Measurements on Zn11Mg2 (Pm-3) find a volume of 16.04 Å³/atom (diffraction). Calculations on Zn$_{11}$Mg$_2$ in Pm$\bar{3}$, cubic with r²SCAN+rVV10 yield a volume per atom of 15.0 Å^3/atom.
With r2SCAN, we obtain for NiV in I4$_1$/amd, tetragonal a volume per atom of 12.0 Å^3/atom.
Calculations on Ga$_2$SiSe in I$\bar{4}$2d, tetragonal with r2SCAN yield a volume per atom of 23.1 Å^3/atom.
When V7Ba8O22 (R-3m) is measured, the volume is 14.90 Å³/atom (diffraction). With r²SCAN+U+rVV10, we obtain for V$_7$Ba$_8$O$_{22}$ in C2/m, monoclinic a volume per atom of 14.8 Å^3/atom.
With r2SCAN, we obtain for Ho3Ni2Sn3 in Cmcm a volume per atom of 21.6 Å^3/atom.
With r²SCAN+rVV10, we obtain for InCd$_2$CuS$_4$ in I$\bar{4}$, tetragonal a volume per atom of 22.9 Å^3/atom.
Calculations on Co$_7$MgSi$_{16}$ in Fm$\bar{3}$m, cubic with r2SCAN yield a volume per atom of 13.1 Å^3/atom.
Calculations on Rb8Li8Mg7CoO16 in Cm with r2SCAN yield a volume per atom of 13.8 Å^3/atom.
Calculations on TiGe$_2$O$_6$ in P4$_2$/mnm, tetragonal with HSEsol yield a volume per atom of 9.4 Å^3/atom.
Calculations on Al$_2$Zn$_3$SeS$_5$ in R3, rhombohedral with r2SCAN yield a volume per atom of 21.2 Å^3/atom.
With r²SCAN+rVV10, we obtain for BaB$_4$S$_7$ in Pmn2$_1$, orthorhombic a volume per atom of 16.5 Å^3/atom.
With r2SCAN, we obtain for SnNd2Te in I41/amd a volume per atom of 32.8 Å^3/atom.
With r2SCAN, we obtain for In$_2$Ag$_2$GeS$_6$ in Cc, monoclinic a volume per atom of 23.6 Å^3/atom.
With r2SCAN, we obtain for CoMn$_2$Ge$_3$ in Cmmm, orthorhombic a volume per atom of 14.8 Å^3/atom.
Calculations on SrZnBi2 in I4/mmm with r²SCAN+rVV10 yield a volume per atom of 29.3 Å^3/atom.
Calculations on Pd$_{15}$TiLa$_{16}$Sb$_{32}$ in I$\bar{4}$2m, tetragonal with r²SCAN+rVV10 yield a volume per atom of 25.6 Å^3/atom.